HSE06@PBE gives 6R-PbI2 [R-3m, no. 166] a calculated Eg^dir of 2.824 eV. Experiment gives PbI2 (P-3m1) a band gap of 2.5 eV (earlier measurements by other methods).
HSE06@PBE gives Mg2ZnO3 [P2_1/m, no. 11] a calculated Eg^dir of 5.343 eV.
GGA-PBEsol predicts that the (100) surface of SrSbBr [Fdd2] (3.7 Å film) (remark: doubtful: the cells may differ in a second way, such as a distortion that only some of them made, so their differences needn't come from the stated change) has a calculated Eg^dir of 1.546 eV.
HSE06@PBE gives Al3As2Sb [P3m1] a calculated Eg^dir of 1.385 eV.
GGA-PBE gives the (010) surface of PbGeO4 [Cmmm] (10.3 Å film) (remark: doubtful: the gap is so narrow that the bands may be crossed or inverted) a calculated Eg^dir of 0.160 eV.
PBEsol+D3 gives a 2D sheet of 1T-SnSSe (1L) a calculated Eg^dir of 1.367 eV.
HSE gives ordered Sc0.5Al0.5N [Pmmn, no. 59] a calculated Eg^dir of 2.053 eV.
PBE0@PBE predicts that a sheet of CaH2O2 [P-3m1] (2 layers) has a calculated Eg^dir of 6.074 eV.
HSE06@PBE predicts that wurtzite ZnS [P63mc] has a calculated Eg^dir of 3.489 eV. In the lab, ZnS (P63mc) shows a band gap of 3.91 eV (2H, 2 K, gap at Gamma).
GGA-PBEsol predicts that the (11-20) facet of B2NP [P3m1, no. 156] (slab thickness = 7.2 Å) has a calculated Eg^dir of 1.111 eV.
HSE gives the (1 1 0) facet of zinc blende InN (slab thickness = 10.6 Å) a calculated Eg^dir of 1.149 eV. When bulk InN (zincblende, F-43m) is measured, the band gap is 0.61 eV (direct).
r²SCAN+D3(BJ) predicts that the (0 0 1) facet of β-Ga2O3 (slab thickness = 5.6 Å) has a calculated Eg^dir of 2.059 eV. Experiment gives bulk Ga2O3 (β, C2/m) a smallest direct gap of 4.9 eV (ARPES).
HSE06@PBE predicts that a 2D sheet of SnPtS2Se2 [P2/m, no. 10] (N = 2 layers) has a calculated Eg^dir of 1.746 eV.
LDA (VWN) predicts that NaCl-type BaSe has a calculated Eg^dir of 2.010 eV. Experiment gives it a smallest direct gap of 3.66 eV (NaCl structure, 2 K, at X).
HSE06@PBE predicts that the (100) surface of NaLiGa2Te4 [I-4] (16.9 Å film) has a calculated Eg^dir of 2.285 eV.
HSE06@PBE predicts that Ga3Se2S [Cm, no. 8] has a calculated Eg^dir of 1.762 eV.